Simulation summary

MGGAC predicts that RbLiTeBr4Cl2 (C2) (on the lattice of CsLiTeBr4Cl2) (remark: doubtful) has a hole mass (harmonic mean over directions) of 5.684 m_e.
r2SCAN+D3(BJ) predicts that C12H10Cl2HgN2O4 (P-1) (at 1 GPa) has a volume of 10.4 Å³/atom. As measured, C12H10Cl2HgN2O4 (P-1) at ambient pressure has a volume of 11.63 Å³/atom (298 K, diffraction).
r2SCAN+D3(BJ) gives C6H6In2I2Se4 (P-1) (at 1 GPa) a mean electron effective mass of 0.62 m_e.
DFT (PBEsol) gives N1 Nb1 Ta1 (Cm) (biaxial ε_∥ = -0.75%, (001) plane) a density of states within about 0.2 eV of the Fermi level of 0.365 states/eV per atom and a mean in-plane stress, positive in tension of -3.581 GPa.